crystal & symmetry & case & theory & result & experiment \\
\hline
Bi2Sb2Se3Te3 & C2/m & - & DFT-PBEsol & volume 30.0 Å³ per atom & - \\
Zn2SnGeO6 & R3 & +1.5% (10-10) biaxial strain & revPBE+D3(BJ) & computed band gap 1.11 eV & - \\
platinum telluride PtTe2 & - & atomically thin sheet & DFT-PBEsol & hole mass (harmonic mean over directions) 0.489 m_e & - \\
monoclinic Ag2CO3 & - & -2.4% [010] uniaxial strain & WC & computed band gap 0.55 eV & unstrained Ag2CO3 (monoclinic, P21/m): band gap 2.5 eV \\
fluorite-type Al2Cu & - & - & rev-vdW-DF2 & elastic constant C44 61.17 GPa; Poisson's ratio (Hill average) 0.257; longitudinal speed of sound in a polycrystal 6.415 km/s; transverse speed of sound in a polycrystal 3.670 km/s; elastic Debye temperature 480.4 K & Al2Cu (I4/mcm): Poisson's ratio 0.34 (4.2 K, ultrasonic pulse-echo), Debye temperature 402 K (single crystal, from elastic constants, pulse-echo-overlap elastic constants at 4.2 K) \\
barium chromium vanadium sulfide Ba2CrVS6 & P-3m1 & - & WC & density of states within about 0.2 eV of the Fermi level 0.369 states/eV per atom; spin polarisation near the Fermi level 52.86 %; largest spin moment on one atom 2.277 μB & - \\
mercury iodide HgI & F-43m & - & r2SCAN+D3(BJ) & volume 46.0 Å³ per atom & HgI (I4/mmm): volume 35.39 Å³/atom (diffraction) \\
AlAsO4 & P3_121 & - & DFT-PBEsol & mean electron effective mass 0.50 electron masses & - \\